DFT results

α-hafnium metal, external pressure of 3 GPa
functional: LDA
average volume per atom: 20.4 Å^3/atom
experimental value: Hf (P63/mmc) at ambient pressure: volume = 22.38 Å³/atom (diffraction)

ordered NbAs1.5P0.5 in Cm, monoclinic
functional: PBEsol
bulk modulus B0: 147 GPa

Sr2PdS3 in Immm
functional: r²SCAN
average volume per atom: 24.0 Å^3/atom

fluorite-type cobalt disilicide in Fm-3m, cubic, -1% [001] uniaxial strain
functional: RPBE
bulk resistivity × MFP, basal plane: 9.344 10⁻¹⁶ Ω m²
ρ0λ along c: 9.673 10⁻¹⁶ Ω m²
strain-induced change in total energy: 0.502 meV/atom
longitudinal stress in uniaxial tension (+) or compression (−): -1.255 GPa

ordered Ga0.5Al0.5P in P3m1, trigonal
functional: PBEsol
bulk modulus B0: 86 GPa

layered LiRhO2 in R-3m, rhombohedral
functional: LDA
calculated Eg^dir: 1.385 eV

AlB2-type YB2 in P6/mmm
functional: PBE
average volume per atom: 12.1 Å^3/atom
experimental value: volume = 11.98 Å³/atom (diffraction)

ordered W0.5Mo0.5C in P-6m2, hexagonal
functional: PBEsol
ρab (phonon-limited, 300 K): 8.591 μΩ·cm
ρph(300 K) along c: 9.888 μΩ·cm
λe-ph: 0.162
300 K electron mean free path: 23.87 nm

B3N2P in I-4m2, tetragonal, (100) plane strained biaxially by +1%
functional: PBEsol on HSE06 bands + SOC
mean mobility of electrons over crystal directions at room temperature: 450.1 cm2/V·s
average electron mobility μe parallel to the strain plane at room temperature: 463.0 cm2/V·s
electron mobility μ⊥ (perpendicular to the strained plane, T = 300 K): 424.3 cm2/V·s
average μh in the strain plane at room temperature: 11.63 cm2/V·s

wurtzite boron monoarsenide in P63mc, hexagonal
functional: HSE06
calculated Eg: 1.86 eV
experimental value: BAs (cubic, F-43m): band gap = 1.81 eV

In2AlP2Sb in I-4m2
functional: PET-OMAD-S (machine-learned potential)
VRH shear modulus G: 21.81 GPa
Hill-averaged Young's modulus: 58.44 GPa
elastic stiffness coefficient c11: 95.69 GPa
elastic stiffness coefficient c12: 37.65 GPa
elastic stiffness coefficient c13: 48.90 GPa
elastic stiffness coefficient c33: 84.05 GPa

MgCdS2 in P3m1
functional: GW (G0W0 from PBE)
calculated Eg: 3.18 eV

Ga4SbN3 in P-43m
functional: PBEsol
longitudinal acoustic velocity (polycrystalline average): 5.300 km s⁻¹
polycrystalline shear wave velocity: 2.571 km s⁻¹
θD^el: 349.1 K

platinum in Fm-3m, cubic
functional: r²SCAN
λe-ph: 0.703
300 K electron mean free path: 5.018 nm
experimental value: electron–phonon coupling constant = 0.6 (empirical, from tunnelling, Tc and specific heat)

NaCl-type strontium monotelluride, external pressure of 1 GPa
functional: MS2
average volume per atom: 36.5 Å^3/atom

gamma''-NbNi3
functional: PET-OMAD-S (machine-learned potential)
remark: without LO-TO splitting
maximum zone-center phonon frequency (no LO-TO splitting): 240 1/cm

AlIn3P4 in P-43m
functional: PBEsol
VRH shear modulus G: 35.00 GPa
Hill-averaged Young's modulus: 90.32 GPa
largest normal-mode wavenumber at the simulation cell's Brillouin-zone center: 394.4 1/cm
ΔE_mix vs. F-43m InP and F-43m AlP: 7.727 meV/atom
ν (Hill average): 0.290
empirical Vickers hardness estimate: 5.284 GPa

elemental barium in I4/mmm, tetragonal
functional: PBEsol
room-temperature resistivity: 30.4 μΩ·cm
experimental value: Ba (Im-3m): resistivity = 36 μΩ cm (293 K, electrical conductivity)

beta-cadmium indium selenide in I-4, tetragonal
functional: LDA
average volume per atom: 26.9 Å^3/atom

RuIrGeTi in P4mm, tetragonal
functional: MACE-MPA-0 (machine-learned potential)
average volume per atom: 14.4 Å^3/atom

L12 TaCo3 in Pm-3m
functional: r²SCAN
average volume per atom: 11.7 Å^3/atom
experimental value: volume = 12.36 Å³/atom (diffraction)

fluorite-type platinum dialuminide in Fm-3m, cubic, (110) plane strained biaxially by +3%
functional: PBEsol
average volume per atom: 17.4 Å^3/atom
experimental value: unstrained PtAl2 (Fm-3m): volume = 17.20 Å³/atom (diffraction)

Ta3NbC4 in P4/mmm
functional: PBEsol
average volume per atom: 11.0 Å^3/atom

BeTe in F-43m, -2% uniaxial strain along [111]
functional: PBEsol
electron effective mass: 0.33 m_e

TaHfC2 in P4/mmm, tetragonal
functional: PET-OMAD-S (machine-learned potential)
E_form: -0.89 eV atom⁻¹

KCdP in P4/nmm
functional: PBEsol
average volume per atom: 25.0 Å^3/atom

L12 Pd3Pb
functional: PBEsol
density of electronic states g(E) within roughly 0.2 eV on either side of the Fermi level: 0.326 states/eV per atom
average band velocity magnitude at EF: 2.217 10⁵ m/s
VRH shear modulus G: 55.01 GPa
Hill-averaged Young's modulus: 148.1 GPa
elastic stiffness coefficient c11: 212.0 GPa
elastic stiffness coefficient c12: 133.9 GPa

Ni3Y2S2 in R-3m, rhombohedral
functional: LDA
E_form: -0.99 eV atom⁻¹

epsilon-hafnium(II) hydride, (001) plane strained biaxially by +0.8%
functional: LDA
density of electronic states g(E) within roughly 0.2 eV on either side of the Fermi level: 0.152 states/eV per atom
average band velocity magnitude at EF: 5.397 10⁵ m/s
Drude plasma energy ħω_p averaged over directions: 4.128 eV
in-plane Drude plasma frequency: 4.081 eV
intraband plasma energy for polarisation parallel to the c axis: 4.219 eV
orientationally averaged ρλ figure of merit: 18.75 10⁻¹⁶ Ω m²

RbYS2 in R-3m, rhombohedral, (0001) plane strained biaxially by -0.8%
functional: PBEsol on HSE06 bands + SOC
mean mobility of electrons over crystal directions at room temperature: 36.87 cm2/V·s
average electron mobility μe parallel to the strain plane at room temperature: 40.57 cm2/V·s
electron mobility μ⊥ (perpendicular to the strained plane, T = 300 K): 29.47 cm2/V·s

SnIn2 in Fm-3m, cubic
functional: PBEsol
average volume per atom: 30.0 Å^3/atom

β-tin elemental silicon
functional: GFN1-xTB (tight binding)
average volume per atom: 16.8 Å^3/atom
experimental value: Si (Fd-3m): volume = 20.02 Å³/atom (diffraction)